Simulation summary

crystal  symmetry  case  functional  remark  result  experiment
Ta₂K₃PO₉  P3̄m1  -  r2SCAN+D3(BJ)-ATM  -  orientationally averaged effective hole mass (harmonic average) 1.369 m_e  -
γ-tellurium dioxide  P2₁2₁2₁  +1.5% shear strain between [010] and [001]  N12  -  static εr 15.0  unstrained TeO2 (P41212): static permittivity = 23.44 (single crystal)
zinc cyanamide (ZnCN₂)  R3̄m  -  PBEsol  -  formation energy per atom -0.05 eV atom⁻¹  -
Sc2GaAlN4  P4mm  -  HLE17  -  orientationally averaged effective hole mass (harmonic average) 0.413 m_e  -
Ti₃MgN  Pm3̄m  -  r2SCAN  -  Voigt-Reuss-Hill Poisson ratio ν_VRH 0.265; longitudinal acoustic velocity (polycrystalline average) 7.929 km s⁻¹; polycrystalline transverse sound velocity 4.483 km s⁻¹; Debye characteristic temperature from elastic data 606.9 K  -
InNiRhZr  F4̄3m  -  MACE-MPA-0 (machine-learned potential)  -  lowest zone-centre optic mode frequency (negative when imaginary) 98.64 cm^-1  -
Zr4MoAl3  I4/mmm  -  HISS  -  D(E) averaged from about 0.2 eV below to about 0.2 eV above EF 0.458 states/eV per atom  -
TiSi₃C₄  R3m  -  revTPSS  -  calculated smallest valence-to-conduction band gap at the same k-point 1.561 eV  -
Sr2Bi2O2Te3  C2/m  -  HSE06  -  V/N 28.6 Å^3/atom  -
Zn5Se3STe  Cm  +2% biaxial strain in the (001) plane  HSE06  -  calculated energy gap 2.03 eV  -
Nb₂Ca₃O₈  C2/m  -  r2SCAN  -  lowest zone-centre optic mode frequency (negative when imaginary) 35.37 cm^-1; mean high-frequency relative permittivity 3.456; polarization-averaged long-wavelength refractive index 1.859  -
Nb₂CrCN₂  Immm  +3% biaxial strain in the (010) plane, other dimensions held  r2SCAN  -  D(E) averaged from about 0.4 eV below to about 0.4 eV above EF 0.427 states/eV per atom; Γ-point frequency of the computational cell's topmost phonon branch 675.4 cm^-1; highest spin moment of any atom 2.577 μ_B; E_strain 32.94 meV per atom; mean biaxial stress (tension positive) 15.16 GPa  -
InP  P4/nmm  -  r2SCAN+D3(BJ)  -  V/N 22.1 Å^3/atom  InP (F-43m): volume = 25.41 Å³/atom (diffraction)
CsCl-type RhIn  Pm-3m  -  TM  -  D(E) averaged from about 0.4 eV below to about 0.4 eV above EF 0.509 states/eV per atom  -
Sn₂Al₃ZnCa₃  P6̄2m  -  SevenNet-0 (machine-learned potential)  -  V/N 23.4 Å^3/atom  -
rhombohedral Bi2Te3  R-3m  -  LDA  doubtful: it includes the strain energy of another functional's geometry  formation energy per atom -0.20 eV atom⁻¹  formation enthalpy = -77.4 kJ/mol, or -0.16 eV/atom (298 K)